DFT results

compound & symmetry & system & experiment & method & remark & result \\
\hline
GdRuBeB3 & Cmmm & - & - & r2SCAN & - & formation energy -0.48 eV atom⁻¹ \\
RbNaIn$_2$Te$_4$ & No. 97 & - & - & r2SCAN & - & average volume per atom 34.9 Å³/atom \\
SrLaTiMoO6 & I-4 & - & - & r2SCAN & - & average volume per atom 12.5 Å³/atom \\
ThPa$_2$Hf$_2$P$_5$ & No. 160 & - & - & r2SCAN & - & formation energy -1.47 eV atom⁻¹ \\
ScRh$_2$Al & No. 194 & - & - & r2SCAN & - & net magnetic moment μ 0.00 Bohr magnetons per atom \\
VCl2·2H2O & P21 & element: V & - & PBEsol+U+V & - & mean linear-response U 5.53 eV; mean extended Hubbard parameter V for metal–ligand pairs (linear response) 0.36 eV; fraction of d character at the top of the valence band in PBEsol+U+V 63 % \\
Zn2P2S6 & P-1 & - & - & r2SCAN+rVV10 & - & formation energy -0.53 eV atom⁻¹ \\
Mo$_6$Fe$_7$ & No. 166 & - & - & PBE & - & mass per unit volume 9.54 g/cc; decomposition energy (negative if stable) -6 meV/atom; energy of cohesion 5.57 eV atom⁻¹; DOS at the Fermi level 0.99 per eV per atom \\
Pd$_2$ZnAl & No. 123 & - & - & r2SCAN & - & net magnetic moment μ 0.00 Bohr magnetons per atom \\
Ga$_2$HfCl$_6$ & No. 225 & - & - & r2SCAN+rVV10 & - & net magnetic moment μ 0.00 Bohr magnetons per atom \\
LaThO2N & P3m1 & - & - & HSE06 & - & formation energy -2.92 eV atom⁻¹ \\
CaY$_2$C & No. 164 & - & - & r2SCAN & - & mass per unit volume 3.50 g/cc; decomposition energy (negative if stable) 28 meV/atom; energy of cohesion 4.77 eV atom⁻¹; DOS at the Fermi level 0.49 per eV per atom \\
EuRh$_2$Ge$_2$ & No. 139 & - & - & r2SCAN & - & average volume per atom 18.4 Å³/atom \\
BiAu$_3$O$_2$Br$_2$ & No. 12 & - & - & r2SCAN+rVV10 & - & average volume per atom 21.5 Å³/atom \\
W$_2$Te$_3$Se & No. 2 & - & - & r2SCAN+rVV10 & - & formation energy -0.23 eV atom⁻¹ \\
LiTl$_2$InF$_6$ & No. 225 & - & - & HSE06 & - & calculated direct band gap 5.28 eV; calculated band-gap energy (incl. SOC) 5.11 eV; mass per unit volume 6.97 g/cc; decomposition energy (negative if stable) 21 meV/atom \\
NaCd2Sb5O14 & C2 & - & - & r2SCAN & - & net magnetic moment μ 0.00 Bohr magnetons per atom \\
K$_3$NaFeCl$_6$ & No. 11 & - & - & r2SCAN+U & the magnetic order is undecided & highest magnetic moment on any atom 3.57 μB; J$_s$ 0.10 T \\
Ga$_9$Pb$_2$Bi$_9$ & No. 160 & - & - & r2SCAN & - & calculated bandgap energy 0.00 eV \\
NiIr$_2$Zn$_5$ & No. 55 & - & - & r2SCAN+rVV10 & - & mass per unit volume 12.33 g/cc; decomposition energy (negative if stable) 19 meV/atom; energy of cohesion 3.82 eV atom⁻¹; DOS at the Fermi level 0.29 per eV per atom \\
LiAgAl$_2$S$_4$ & No. 82 & - & - & HSE06 & - & calculated direct band gap 4.15 eV \\
Na2Cu2TiSe4 & Pm & - & - & PBE & - & net magnetic moment μ 0.00 Bohr magnetons per atom \\
Rb3GdBr6 (rubidium gadolinium bromide) & C2, #5 & - & - & r2SCAN+rVV10 & - & mass per unit volume 3.44 g/cc; decomposition energy (negative if stable) 70 meV/atom; energy of cohesion 3.59 eV atom⁻¹ \\
orthorhombic S$_2$SeTeW$_2$ & Pmn2$_1$ & - & - & vdW-DF3-opt2 & - & average volume per atom 20.2 Å³/atom \\
TiVB4 & R-3m & - & - & r2SCAN & - & average volume per atom 8.4 Å³/atom \\
monoclinic silver carbonate & - & - & - & r2SCAN & - & net magnetic moment μ 0.00 Bohr magnetons per atom \\
tetragonal uranium disilicide & - & - & - & r2SCAN & - & highest magnetic moment on any atom 2.13 μB; J$_s$ 0.00 T; abs((N_↑ − N_↓)/(N_↑ + N_↓)) at E$_F$ 0.0 %; energy of the lowest non-ferromagnetic order relative to the ferromagnetic state -16 meV per magnetic atom \\
intermetallic LiErRh2 & Fm-3m, #225 & - & - & r2SCAN & 4f levels left out & calculated bandgap energy 0.00 eV \\
CdI2-type titanium dichloride & - & start: r²SCAN & - & DFT (r2SCAN) & - & band gap of the r2SCAN starting point for G0W0 0.94 eV \\
YAlO3 & Pnma & - & YAlO3 (P63/mmc): volume = 12.34 Å³/atom (diffraction) & PBE & - & average volume per atom 10.4 Å³/atom \\
ThOF2 & P63/mmc & - & - & r2SCAN & - & calculated direct band gap 5.60 eV \\
Yb$_2$AlSi$_2$ & No. 127 & - & volume = 19.34 Å³/atom (diffraction) & r2SCAN & - & average volume per atom 19.9 Å³/atom \\